DFT results

According to PET-OMAD-S (machine-learned potential), zinc telluride (ZnTe) (+1% biaxial strain in the (001) plane) has a strain energy Es of 1.065 meV/atom and an average in-plane normal stress (+ tensile, − compressive) of 0.608 GPa. At the PET-OMAD-S (machine-learned potential) level, IrCuAl2 (P4/mmm, #123) shows a G_VRH of 71.98 GPa, a VRH Young's modulus of 189.1 GPa, a C11 of 246.8 GPa, a C12 of 122.3 GPa, a C13 of 148.9 GPa and a C33 of 193.7 GPa. According to DFT (PBEsol), tetragonal strontium molybdate has a mean atomic volume of 14.4 A^3/atom. Experimentally, it has a volume of 14.59 Å³/atom (diffraction). According to WC, AgIr3 (Pm-3m, #221) has a near-Fermi-level density of states (DOS, window half-width ≈ 0.4 eV) of 1.420 states/eV per atom. At the vdW-DF level, antifluorite sodium sulfide (Fm-3m, #225) (-2% biaxial strain in the (001) plane) shows a strain energy Es of 3.569 meV/atom and an average in-plane normal stress (+ tensile, − compressive) of -1.208 GPa. At the PET-OMat-S (machine-learned potential) level, nickel selenide (NiSe) (P63/mmc, #194) (on the lattice of NiS) shows an incompressibility of 227 GPa. At the DFT (PBEsol) level, B3Sb2As (Imm2) shows an incompressibility of 116 GPa. At the HSE06 hybrid DFT level, zinc-blende boron antimonide shows a computed band gap of 1.27 eV. At the r2SCAN meta-GGA level, AlNiBN (P4/nmm, #129) (remark: without LO-TO splitting) shows a highest optical phonon frequency at Γ of 1410 1/cm. At the DFT (PBEsol) level, Ta3TiC4 (Pm-3m, #221) shows an aggregate compressional wave velocity VP of 7.188 km s⁻¹, a transverse sound velocity vt of the polycrystalline aggregate of 4.333 km s⁻¹ and a Debye temperature from elastic wave velocities of 646.6 K. According to DFT (PBEsol), BeTiSi (P63/mmc, #194) has a density ρ of 3.799 g/cm³, an average nearest-neighbor distance of 2.292 angstrom, a cell parameter a of 3.660 angstrom, a unit-cell edge length c of 6.403 angstrom and an average Ti-site bond length (12 nearest neighbors) of 2.651 angstrom. At the rSCAN level, antifluorite sodium selenide (Fm-3m, #225) (+1.5% uniaxial strain along [001]) shows a strain energy Es of 0.592 meV/atom and a σ_uniaxial (tensile > 0) of 0.656 GPa.